Compound & Symmetry & Case & Theory & Remark & Result & experiment \\
\hline
Hf2ZrBa3O9 & P4/mmm, no. 123 & - & LAK & doubtful: it includes the strain energy of another functional's geometry & energy of formation -3.73 eV per atom & - \\
Tl6SiGeF14 & Cmmm, no. 65 & 6 GPa & PBEsol & - & hole mass (harmonic mean over directions) 1.018 m_e & - \\
iron selenide & Cmme, no. 67 & -1.5% uniaxial strain parallel to [010] & rev-vdW-DF2 & - & lattice constant a 5.087 Å; lattice constant b 5.102 Å; lattice constant c 5.607 Å; density 6.154 g/cm³; mean distance to the nearest neighbour 2.329 Å; shortest distance from Fe to its first shell of neighbours 2.329 Å & FeSe (Cmme): a = 5.309, b = 5.331, c = 5.487 Å (50 K, neutron powder diffraction, on the paper's own axes); unstrained FeSe (P4/nmm): density = 6.78 g/cm³ \\
AlBN2 & Amm2, no. 38 & 6 GPa & PBE+D3(BJ) & - & volume 9.6 Å³ per atom & - \\
Zn4Li4AsP3 & P-43m, no. 215 & - & SevenNet-0 (machine-learned potential) & - & volume 16.3 Å³ per atom & - \\
willemite-II silicon nitride & - & - & PBEsol & without LO-TO splitting & top optical phonon 920 cm⁻¹ & Si3N4 (P63/m): highest zone-centre phonon = 1047 cm⁻¹ (Raman) \\
AlGaIn4As6 & P3m1, no. 156 & +1.6% isotropic strain within the (0001) plane & HSE06 & - & theoretical smallest direct gap 0.690 eV & - \\
AuCo2BiO4 & C2/m & -2% biaxial strain in the (001) plane & PBEsol & - & theoretical band gap 0.00 eV & - \\
AlGa3O6 & Cm, no. 8 & +2% isotropic strain within the (001) plane & PBE & - & lattice constant a 12.56 Å; lattice constant b 3.101 Å; lattice constant c 5.786 Å; density 5.055 g/cm³; mean distance to the nearest neighbour 1.889 Å; shortest distance from O to its first shell of neighbours 1.858 Å & - \\
SnAgAl3 & Cm, no. 8 & 2.5 GPa & PBEsol & - & theoretical band gap 0.00 eV & - \\
CuAlTe2 & P3m1 & -1% biaxial strain in the (0001) plane & LDA & without LO-TO splitting & top optical phonon 371 cm⁻¹ & - \\
Hf2ScLaO7 & Immm, no. 71 & C2 configuration, 67% heteroatomic pairs & SevenNet-0 (machine-learned potential) & doubtful: the cells may differ in a second way, such as a distortion that only some of them made, so their differences needn't come from the stated change & shear modulus (Hill average) 62.75 GPa; Young's modulus (Hill average) 165.9 GPa; highest zone-centre vibration of the computed cell 669.6 cm⁻¹; energy relative to the C2 order with 100% unlike pairs -30.69 meV/atom & - \\